{"compound": "orthorhombic TaPb2ScO6", "space_group": "Pmm2, #25", "system": "-3% strain applied along the [100] axis", "method": "r2SCAN meta-GGA", "theoretical band gap E_g [eV]": 2.94}
{"compound": "L12 Pt3Mn", "observed": "saturation moment per atom 1.01 μB", "method": "PW91", "total magnetic moment per atom [μ_B/atom]": 1.08}
{"compound": "orthorhombic MoPN3", "space_group": "Amm2, #38", "method": "GGA-PBEsol", "atomic volume [Å³/atom]": 13.2}
{"compound": "monoclinic InSc5N6", "space_group": "C2/m, #12", "system": "(100) in-plane biaxial strain of +0.5%", "method": "GGA-PBEsol", "strain energy per atom [meV atom⁻¹]": 0.726, "mean in-plane stress σ_∥ (positive = tensile) [GPa]": 2.259}